Computed values

GGA-PBEsol predicts that ScGaO3 (R32) (remark: without LO-TO splitting) has a highest phonon wavenumber at q = 0 (without LO–TO splitting) of 648 1/cm.

GGA-PBEsol predicts that TiO2 (P3_221) (biaxially strained by -0.8% in the (0001) plane) (remark: without LO-TO splitting) has a highest phonon wavenumber at q = 0 (without LO–TO splitting) of 980 1/cm. As measured, unstrained TiO2 (rutile, P42/mnm) has a highest zone-centre phonon of 826 cm⁻¹ (Raman).

r²SCAN predicts that an ultrathin sheet of ordered InTe0.5Se0.5 (remark: without LO-TO splitting) has a highest phonon wavenumber at q = 0 (without LO–TO splitting) of 212 1/cm.

GFN1-xTB (tight binding) gives zinc-blende InP (-1.5% strain applied along the [110] axis) (remark: without LO-TO splitting) a highest phonon wavenumber at q = 0 (without LO–TO splitting) of 337 1/cm. Experiment gives unstrained InP (zinc blende, F-43m) a highest zone-centre phonon of 302 cm⁻¹ (confocal micro-Raman).

GGA-PBEsol gives CaScGaC2 (P-4m2) (remark: without LO-TO splitting) a highest phonon wavenumber at q = 0 (without LO–TO splitting) of 488 1/cm.

r²SCAN gives LiMgF3 (Pm-3m) (remark: without LO-TO splitting) a highest phonon wavenumber at q = 0 (without LO–TO splitting) of 702 1/cm.

GGA-PBE predicts that MgGeO3 (R32) (P = 2 GPa) (remark: without LO-TO splitting) has a highest phonon wavenumber at q = 0 (without LO–TO splitting) of 692 1/cm. In the lab, MgGeO3 (R-3) at ambient pressure shows a highest zone-centre phonon of 722 cm⁻¹ (powder, Raman and infrared spectroscopy).

LDA gives an ultrathin sheet of GaTe (remark: without LO-TO splitting) a highest phonon wavenumber at q = 0 (without LO–TO splitting) of 291 1/cm.

RPBE gives high tridymite (SiO2) (remark: without LO-TO splitting) a highest phonon wavenumber at q = 0 (without LO–TO splitting) of 1199 1/cm. In the lab, SiO2 (P42/mnm) shows a highest zone-centre phonon of 966.2 cm⁻¹ (Raman).

MACE-MPA-0 (machine-learned potential) gives TaWMoC3 (P3m1) (remark: without LO-TO splitting) a highest phonon wavenumber at q = 0 (without LO–TO splitting) of 577 1/cm.

GFN1-xTB (tight binding) gives GeSi2 (Imm2) (remark: without LO-TO splitting) a highest phonon wavenumber at q = 0 (without LO–TO splitting) of 434 1/cm.

Stillinger-Weber (force field) predicts that an ultrathin sheet of WSeTe (strained +4.8% along both in-plane axes) (remark: without LO-TO splitting) has a highest phonon wavenumber at q = 0 (without LO–TO splitting) of 345 1/cm.

GGA-PBEsol gives ordered Ge0.25Si0.75O2 (Pmmm) (under +0.75% shear between [001] and [100]) (remark: without LO-TO splitting) a highest phonon wavenumber at q = 0 (without LO–TO splitting) of 913 1/cm.

GGA-PBEsol predicts that L10 NiFe (P4/mmm) (at 10 GPa) (remark: without LO-TO splitting) has a highest phonon wavenumber at q = 0 (without LO–TO splitting) of 325 1/cm.

PET-MAD-S 1.6 (machine-learned potential) predicts that an ultrathin sheet of ordered Hf0.4Zr0.6S2 (strained +2.4% along both in-plane axes) (remark: without LO-TO splitting) has a highest phonon wavenumber at q = 0 (without LO–TO splitting) of 344 1/cm.

PET-MAD-S 1.6+D3(BJ) (machine-learned potential) gives YAlN2 (R-3m) (remark: without LO-TO splitting) a highest phonon wavenumber at q = 0 (without LO–TO splitting) of 681 1/cm.

LDA predicts that an ultrathin sheet of BiSbI6 (strained +1.6% along both in-plane axes) (remark: without LO-TO splitting) has a highest phonon wavenumber at q = 0 (without LO–TO splitting) of 171 1/cm.

PET-MAD-S 1.6 (machine-learned potential) gives MgAg2 (Immm) (-2.25% strain applied along the [001] axis) (remark: without LO-TO splitting) a highest phonon wavenumber at q = 0 (without LO–TO splitting) of 220 1/cm.

GFN1-xTB (tight binding) predicts that Ge5Si (P-62m) (remark: without LO-TO splitting) has a highest phonon wavenumber at q = 0 (without LO–TO splitting) of 371 1/cm.

GGA-PBE predicts that Bi2O3 (R-3c) (constrained to the Tl2O3 lattice) (remark: without LO-TO splitting) has a highest phonon wavenumber at q = 0 (without LO–TO splitting) of 541 1/cm.

GGA-PBE predicts that ordered Zr0.5Hf0.5O2 (P-4m2) (remark: without LO-TO splitting) has a highest phonon wavenumber at q = 0 (without LO–TO splitting) of 640 1/cm.

LDA gives an ultrathin sheet of GeSe (remark: without LO-TO splitting) a highest phonon wavenumber at q = 0 (without LO–TO splitting) of 238 1/cm.

MACE-MPA-0 (machine-learned potential) predicts that GeSiO4 (Cmmm) (remark: without LO-TO splitting) has a highest phonon wavenumber at q = 0 (without LO–TO splitting) of 859 1/cm.

GGA-PBEsol gives PbSi3 (P-4m2) (on the lattice of SnSi3) (remark: without LO-TO splitting) a highest phonon wavenumber at q = 0 (without LO–TO splitting) of 466 1/cm.

PET-OMat-S (machine-learned potential) predicts that FeB-type TiSi (Pnma) (+0.5% uniaxial strain along [010]) (remark: without LO-TO splitting) has a highest phonon wavenumber at q = 0 (without LO–TO splitting) of 438 1/cm.

GGA-PBE predicts that AlSb (F-43m) (remark: without LO-TO splitting) has a highest phonon wavenumber at q = 0 (without LO–TO splitting) of 305 1/cm. In the lab, it shows a highest zone-centre phonon of 319 cm⁻¹ (infrared reststrahlen reflectivity).

GGA-PBE gives GaAlO3 (R3c) (-2% uniaxial strain along [0001]) (remark: without LO-TO splitting) a highest phonon wavenumber at q = 0 (without LO–TO splitting) of 698 1/cm.

GFN1-xTB (tight binding) gives GeSi5 (Imm2) (+2% strain applied along the [001] axis) (remark: without LO-TO splitting) a highest phonon wavenumber at q = 0 (without LO–TO splitting) of 434 1/cm.

EAM (force field) gives L10 PdPt (P4/mmm) (remark: without LO-TO splitting) a highest phonon wavenumber at q = 0 (without LO–TO splitting) of 194 1/cm.

GGA-PBE predicts that cubic diamond (C) (biaxially strained by +0.5% in the (111) plane) (remark: without LO-TO splitting) has a highest phonon wavenumber at q = 0 (without LO–TO splitting) of 1293 1/cm. In experiments on unstrained C (diamond, Fd-3m), the highest zone-centre phonon is 1332 cm⁻¹ (single crystal, T2g, Raman).

GGA-PBEsol gives CaBe2As2 (P-3m1) (+2% uniaxial strain along [0001]) (remark: without LO-TO splitting) a highest phonon wavenumber at q = 0 (without LO–TO splitting) of 456 1/cm.

PET-OMAD-S (machine-learned potential) predicts that Pb2SeTe (P4/mmm) (+1.5% uniaxial strain along [110], other dimensions held) (remark: without LO-TO splitting) has a highest phonon wavenumber at q = 0 (without LO–TO splitting) of 82 1/cm.